DFT results

When triclinic In₂ZnMg₃P₂N₈ (space group P1) is calculated with r2SCAN, the volume is 11.8 Å³ per atom.
We ran LDA on tetragonal Al₃Ir₄Fe (space group P4/mmm) and found that its volume is 13.1 Å³ per atom.
When A15 Ta3Au (space group Pm-3n) is calculated with r2SCAN, the volume is 17.7 Å³ per atom. When it is measured, the volume is 17.78 Å³/atom (diffraction).
When cubic BaSi₂ (space group P4₃32) (+1.5% biaxial strain in the (001) plane) is calculated with WC, the volume is 25.3 Å³ per atom. Experiment gives unstrained BaSi2 (P-3m1) a volume of 25.20 Å³/atom (diffraction).
When rhombohedral LaAlO3 (space group R-3c) is calculated with r2SCAN, the volume is 10.9 Å³ per atom. In experiments on LaAlO3 (R-3c), the volume is 10.85 Å³/atom (diffraction).
When tetragonal RuMo₂ (space group I4/mmm) is calculated with PET-OMAD-S (machine-learned potential), the volume is 14.9 Å³ per atom.
We ran r2SCAN on tetragonal Sn₃AuSr (space group I4mm) and found that its volume is 27.8 Å³ per atom.
We ran PBEsol on tetragonal VCu₂NaTe₄ (space group P4̄2m) and found that its volume is 31.5 Å³ per atom.
We ran PBEsol on tetragonal Mo₂Co₄NbTa (space group P4̄m2) (+1.5% biaxial strain in the (001) plane) and found that its volume is 13.2 Å³ per atom.
When monoclinic C₁₃H₉BrN₂O₂Te (space group P2₁/c) is calculated with r2SCAN+D3(BJ)-ATM, the volume is 11.1 Å³ per atom.
When rhombohedral PbRbBr₃ (space group R3̄c) is calculated with r2SCAN, the volume is 39.4 Å³ per atom.
When 211 MAX phase AlNb₂C is calculated with PBEsol, the volume is 14.3 Å³ per atom.
When cubic Kr (space group Fm3̄m) (+1% biaxial strain in the (111) plane) is calculated with MACE-MPA-0+D3(BJ) (machine-learned potential), the volume is 49.5 Å³ per atom.
When eta-AuSn4 (space group Ccce) is calculated with LDA, the volume is 24.1 Å³ per atom. Measurements on AuSn4 (Aea2) find a volume of 24.84 Å³/atom (diffraction).
We ran PBEsol on trigonal Ni₃PtCo₂ (space group P3m1) and found that its volume is 11.5 Å³ per atom.
We ran PET-OMat-S (machine-learned potential) on ScPd5Al4 (space group P4/mmm) and found that its volume is 15.3 Å³ per atom.
We ran MACE-MPA-0 (machine-learned potential) on rhombohedral Al₃NiSc₂ (space group R3̄m) and found that its volume is 16.8 Å³ per atom.
When orthorhombic Sn₂PdSr (space group Pnma) is calculated with r2SCAN, the volume is 25.1 Å³ per atom.
We ran PBEsol on orthorhombic Cu₅Mn (space group Amm2) (remark: not the ground state) and found that its volume is 11.6 Å³ per atom.
When β-acetonitrile (C2H3N) (space group Cmc21) (at 3 GPa) is calculated with rVV10, the volume is 8.2 Å³ per atom. When C2H3N (Cmc21) at ambient pressure is measured, the volume is 10.74 Å³/atom (206 K, diffraction).
When rhombohedral GeSb₂S₄ (space group R3m) (+1.6% biaxial strain in the (0001) plane) is calculated with rev-vdW-DF2, the volume is 23.5 Å³ per atom.
We ran r2SCAN+rVV10 on Y2ScZn6Al6 (space group Fmmm) (-2.4% uniaxial strain along [001]) and found that its volume is 17.4 Å³ per atom.
We ran rSCAN on trigonal ScIn₂N₃ (space group P3m1) and found that its volume is 15.2 Å³ per atom.
We ran PBEsol on monoclinic Zr₂Hf₃N₄ (space group C2/m) (-1.2% biaxial strain in the (001) plane) and found that its volume is 12.6 Å³ per atom.